rock-salt PbS
functional: DFT (PBEsol)
calculated band gap: 0.2 eV
experiment: band gap 0.4 eV (298 K)

zinc-blende AlP (F-43m, cubic), (110) slab, d_slab = 5.8 Å
functional: DFT (PBEsol)
calculated band gap: 0.3 eV
experiment: bulk AlP (F-43m): band gap 2.5 eV (0 K)

Fe3CoNi2 (Pmmm)
functional: DFT (PBE)
calculated band gap: 0.0 eV

SrCaC2O6 (Pmc21, orthorhombic)
functional: HSE03
calculated band gap: 6.5 eV

ordered AlP0.5As0.5 (R3m, rhombohedral), (11-20) slab, d_slab = 3.9 Å
functional: r2SCAN meta-GGA
calculated band gap: 2.5 eV

Ga2CS (R3m, rhombohedral), (11-20) slab, d_slab = 3.5 Å
functional: GLLB-SC
calculated band gap: 3.0 eV

VHf2NbO8 (I-4, tetragonal)
functional: r2SCAN meta-GGA
calculated band gap: 0.9 eV

Sn2S3Se (C2/m)
functional: DFT-LDA
calculated band gap: 0.8 eV

zinc-blende ZnO
functional: TPSS
calculated band gap: 0.6 eV
experiment: band gap 3.27 eV (zinc blende)

WC-type TaC (P-6m2)
functional: r²SCAN+SOC
calculated band gap: 0.0 eV

MnBi2Te4 (R-3m), sheet, 2 layers
functional: DFT-LDA
calculated band gap: 0.5 eV
experiment: MnBi2Te4 (R-3m): band gap 0.06 eV (film, 2 layers, 7 eV laser ARPES)

ordered Sn0.5Si0.5O2 (P21, monoclinic)
functional: DFT (PBE)
remark: doubtful
calculated band gap: 2.6 eV

Mg2SO (P4/mmm), (110) surface, 9.7 Å film
functional: PBE0@PBE
calculated band gap: 5.2 eV

ordered W0.5Mo0.5 (Cmmm, orthorhombic), (010) slab, d_slab = 13.5 Å
functional: optB88-vdW
calculated band gap: 0.0 eV

Li2MnFeAs2O8 (Pmc21, orthorhombic)
functional: DFT (PBE)
remark: not the ground state; doubtful
calculated band gap: 0.2 eV

ordered Cd0.5Zn0.5Cl2 (C2/m, monoclinic)
functional: PBE+D3(BJ)
calculated band gap: 3.7 eV

Na2SnSe3 (P-1)
functional: HSE06@PBE
calculated band gap: 2.0 eV

perovskite KBiO3
functional: WC
calculated band gap: 0.0 eV
experiment: KBiO3 (phase not stated): band gap 2.04 eV

ordered Si0.5Sn0.5 (P63/mmc, hexagonal)
functional: DFT (PBEsol)
calculated band gap: 0.2 eV

K2PtC2 (P-3m1, trigonal)
functional: r2SCAN meta-GGA
calculated band gap: 1.1 eV

In2GaAs3 (I-4m2, tetragonal), (100) slab, d_slab = 4.2 Å
functional: HSE03
calculated band gap: 1.7 eV

CdTe, thin film exposing the (10-10) face, approximately 12 Å thick, with S on the outermost Te sites
functional: DFT (PBE)
calculated band gap: 1.1 eV

YSc2N3 (Immm), (010) surface, 4.7 Å film
functional: HSE06 hybrid DFT
calculated band gap: 1.6 eV

InSe (Pnnm, orthorhombic), (001) slab, d_slab = 10.3 Å
functional: HSE06@PBE
remark: doubtful
calculated band gap: 1.2 eV
experiment: bulk InSe (phase not stated): band gap 1.32 eV (0 K)

RhCoCuNi (Pmm2, orthorhombic)
functional: DFT (PBE)
calculated band gap: 0.0 eV

C16 Al2Cu, (101) slab, d_slab = 9.5 Å
functional: WC
calculated band gap: 0.0 eV
experiment: bulk Al2Cu (Al2Cu type, I4/mcm): band gap 0 eV (a metal, no gap)

chalcopyrite MgSnAs2, (110) slab, d_slab = 8.7 Å
functional: HSE06@PBE
calculated band gap: 1.4 eV

Al2AsBi (R3m)
functional: HSE06 hybrid DFT
calculated band gap: 0.3 eV

MgZn2Si3N6 (P31m)
functional: r²SCAN+D3(BJ)-ATM
calculated band gap: 1.6 eV

CaF2-type NiSi2, (111) slab, d_slab = 9.4 Å
functional: DFT (PBE)
calculated band gap: 0.0 eV

InN (F-43m, cubic)
functional: rSCAN
calculated band gap: 0.0 eV
experiment: band gap 0.61 eV (zincblende, direct)

Cd6SeS5 (P31m, trigonal)
functional: DFT (PBEsol)
calculated band gap: 1.0 eV